Q: What does PBEsol give for orthorhombic Co₂Pd₄Si₃ (Amm2, orthorhombic)?
A: The atomic volume is 13 Å3/atom.

Q: What does MACE-MPA-0 (machine-learned potential) give for monoclinic GeSi₄ (C2/m, monoclinic)?
A: The atomic volume is 21 Å3/atom.

Task: estimate the PET-OMat-S (machine-learned potential) result for tetragonal TiHfO₄ (I4₁/amd, tetragonal).
Answer: atomic volume 12 Å3/atom

Task: estimate the PET-OMAD-S (machine-learned potential) result for orthorhombic Ga₃As₂Sb (Imm2, orthorhombic).
Answer: atomic volume 25 Å3/atom

Q: What does r2SCAN give for monoclinic Ge₂CSi₃N₈ (Pm, monoclinic)?
A: The atomic volume is 10 Å3/atom.

Task: estimate the EAM (force field) result for cubic AlNi₃ (Fm3̄m, cubic).
Answer: atomic volume 12 Å3/atom

Task: estimate the LDA result for monoclinic Pb₂SeSO₆ (Pm, monoclinic).
Answer: atomic volume 14 Å3/atom

Task: estimate the PBE+D3 result for chalcopyrite MgSiAs2 (I-42d).
Answer: atomic volume 23 Å3/atom

Q: What does PBEsol give for monoclinic YKSO (P2/m, monoclinic)?
A: The atomic volume is 22 Å3/atom.

Q: What does PBEsol give for monoclinic Ti₂Sc₂O₇ (C2/m, monoclinic)?
A: The atomic volume is 13 Å3/atom.

Q: What does PET-OMAD-S (machine-learned potential) give for orthorhombic PtHfSi₂ (Pmn2₁, orthorhombic)?
A: The atomic volume is 15 Å3/atom.

Task: estimate the PET-OMAD-S+D3(BJ) (machine-learned potential) result for monoclinic Mo₃W₂S₃Se₇ (Cm, monoclinic).
Answer: atomic volume 18 Å3/atom

Task: estimate the PBEsol result for AlNbO4 (P21).
Answer: atomic volume 10 Å3/atom

Task: estimate the r2SCAN result for tetragonal Pd₂SrGe₂ (I4/mmm, tetragonal).
Answer: atomic volume 20 Å3/atom

Q: What does WC give for rhombohedral GaAlInScO₆ (R3, rhombohedral)?
A: The atomic volume is 11 Å3/atom.

Task: estimate the PBEsol result for monoclinic MoNbW₄C₆ (Cm, monoclinic).
Answer: atomic volume 10 Å3/atom

Task: estimate the PBE result for rhombohedral Ta₂LiNaO₆ (R3, rhombohedral).
Answer: atomic volume 12 Å3/atom

Task: estimate the PBEsol result for rhombohedral SnMgAs₂ (R3m, rhombohedral).
Answer: atomic volume 28 Å3/atom

Task: estimate the PBE result for Ag5Bi (R32).
Answer: atomic volume 20 Å3/atom

Q: What does PET-MAD-S 1.6 (machine-learned potential) give for hexagonal BaNa₄Cs (P6̄m2, hexagonal)?
A: The atomic volume is 51 Å3/atom.

Q: What does PBEsol give for rhombohedral SnCaO₃ (R3̄, rhombohedral)?
A: The atomic volume is 13 Å3/atom.
When SnCaO3 (R-3) is measured, the volume is 13.29 Å³/atom (diffraction).

Task: estimate the SevenNet-0 (machine-learned potential) result for orthorhombic ZnMg₃KAsO₃ (Amm2, orthorhombic).
Answer: atomic volume 19 Å3/atom

Task: estimate the MACE-MPA-0+D3(BJ) (machine-learned potential) result for orthorhombic Al₃N₂P (Imm2, orthorhombic).
Answer: atomic volume 13 Å3/atom

Task: estimate the LDA result for cubic Au₃AgMg₄ (Im3̄m, cubic).
Answer: atomic volume 17 Å3/atom